Computed values

formula, space group, case, theory, remark, highest-frequency Γ mode without LO–TO splitting [cm^-1], lab value
InBiO2, P63/mmc, "-3.6% biaxial strain in the (11-20) plane, other dimensions held", PBEsol, without LO-TO splitting, 581, -
CsYSnCl6, P312, "(0001) biaxial strain, ε = -1.5%", PBEsol, without LO-TO splitting, 253, -
super-Cmcm InSb, -, -, optPBE-vdW, without LO-TO splitting, 146, InSb (F-43m): highest zone-centre phonon 184.8 cm⁻¹
Ti2N, P-3m1, "[11-20], [1-100] shear strain component = +2.4%", HSE03, without LO-TO splitting, 607, -
InGa2BAs4, R3m, "(0001) biaxial strain, ε_∥ = -2.4%, ε_⊥ = 0", PBEsol, without LO-TO splitting, 629, -
CdBiSbTe, R3m, on the lattice of CdInSbTe, PBEsol, without LO-TO splitting, 180, -
W3MoN4, P3m1, -, PET-OMat-S (machine-learned potential), without LO-TO splitting, 709, -
MnVCo6Si4, C2/m, on the lattice of MnVCo6Ga4, PBEsol, without LO-TO splitting, 333, -
InGa2AlP4, Cm, -, r2SCAN, without LO-TO splitting, 433, -
RuO2, P42/mnm, "(001) biaxial strain, ε = -2.25%", LDA, without LO-TO splitting, 796, "unstrained RuO2 (rutile, P42/mnm): highest zone-centre phonon 715 cm⁻¹ (B2g, highest of Raman-active modes only, Raman scattering)"
AlSb, -, "[110], [001] shear strain component = +0.75%", r2SCAN, without LO-TO splitting, 315, unstrained AlSb (F-43m): highest zone-centre phonon 319 cm⁻¹ (infrared reststrahlen reflectivity)
CsInO2, R-3m, -, PBEsol, without LO-TO splitting, 448, -
γ-TiCu, P4/nmm, "+3% biaxial strain in the (110) plane, other dimensions held", r2SCAN, without LO-TO splitting, 286, -
B2 ScCo, -, -, LDA, without LO-TO splitting, 224, -
SrRuTeO6, P312, -2.4% uniaxial strain along [0001], PBEsol, without LO-TO splitting, 666, -
Ti2SnS5Te, P1, -, rVV10, without LO-TO splitting, 347, -